Calculated properties

| crystal | theory | computed band gap [eV] | experiment |
|---|---|---|---|
| cubic palladium disulfide | HSE03 | 0.0 | PdS2 (Pbca): band gap 0.7 eV |